[r2SCAN meta-GGA] lithium lanthanum orthosilicate (LiLaSiO₄) (space group Pnma): magnetic moment per atom = 0.0 μB per atom
[r²SCAN+rVV10] Ag₃PTe₄ (space group Pmn2₁): formation energy from the elements = 0.0 eV atom⁻¹
[r²SCAN+rVV10] CsPt₂Zn₂ (space group I4/mmm): bulk modulus B_0 = 79 GPa
[r2SCAN meta-GGA] Ni3BeB (space group Im-3): formation energy from the elements = -0.1 eV atom⁻¹
[r²SCAN+rVV10] CsBaCa₂SnSb (space group P4/nmm): formation energy from the elements = -0.9 eV atom⁻¹
[r²SCAN+rVV10] Y₃IrO₆ (space group R3̄), (213̄1)-oriented surface (remark: may be polar): surface energy γ = 1.5 J/m²
[r2SCAN meta-GGA] HfNbC2 (space group P4/nmm), (001) surface: r2SCAN E_ads(H₂O, molecular) = -0.60 eV
[r2SCAN meta-GGA] KHf₄Nb₂N₉ (space group Cmcm), (001)-oriented surface: surface energy γ = 0.3 J/m²
[r²SCAN+rVV10] Ra₅Sb₄Te₃ (space group R3̄m): volume per atom = 43 A^3/atom
[r2SCAN meta-GGA] ScPt₇ (space group Fm3̄m): formation energy from the elements = -0.6 eV atom⁻¹
[a Pourbaix diagram (r²SCAN, with tabulated energies of ions and oxides)] Hf2Pd4Pt9 (space group P63/mcm), pH: 14: energy above the Pourbaix hull at pH = 14 and E = 0 V = 0.29 eV atom⁻¹, atomic fraction lost to dissolution or gas evolution at pH 14 and 0 V (excluding O and H) = 0.00 %, volume of oxygen-bearing solid decomposition products relative to the original volume at 0 V and pH 14 = 0.3
[r²SCAN+rVV10] gallium trichloride (GaCl₃) (space group P3̄1m): volume per atom = 23 A^3/atom; vs experiment: GaCl3 (C2/m): volume = 29.31 Å³/atom (diffraction)
[r²SCAN+rVV10] Ir₂Si₃Te₃ (space group R3̄): volumetric mass density = 8.22 g/cm³, energy relative to competing phases = 6 meV atom⁻¹, cohesive energy = 5.08 eV atom⁻¹
[r2SCAN meta-GGA] SbAs₃O₉ (space group P2₁/c), (001)-oriented surface: surface energy γ = 0.4 J/m²
[band alignment (HSE06, as a correction to r²SCAN+rVV10)] N2H8ThW6S20Br14 (space group P-1), (-111) surface: min(HER margin, OER margin) at pH = 7 (HSE06, most stable surface) = 0.57 eV
[HSE06 hybrid DFT] CuZn₁₄Hf₁₃O₄₂ (space group P1) (remark: the magnetic order is undecided): magnetic moment per atom = 0.0 μB per atom